Simulation summary

monoclinic HgPb₂O₂I₂ (0 0 1) [No. 12] by band alignment in G0W0 (on r²SCAN's bands) → ionisation potential of the most stable crystal face from one-shot GW 6.82 eV, G0W0 electron affinity 3.83 eV
CsBaI3 [Cmcm] by r²SCAN+rVV10 → calculated density 4.27 g/cc, cohesion energy 3.42 eV per atom; vs measured: CsBaI3 (phase not stated): density 4.8 g/cm³ (single crystal, Eu-doped)
rhombohedral lithium antimonate [No. 148] by r2SCAN meta-GGA → atomic volume 11.3 Å^3/atom; vs measured: LiSbO3 (Pnna): volume 10.78 Å³/atom (diffraction)
monoclinic BiHf₂ [No. 12] by r²SCAN+rVV10 → calculated density 13.38 g/cc, decomposition energy (negative if stable) 31 meV/atom, cohesion energy 5.52 eV per atom, density of states at the Fermi level 0.38 per eV per atom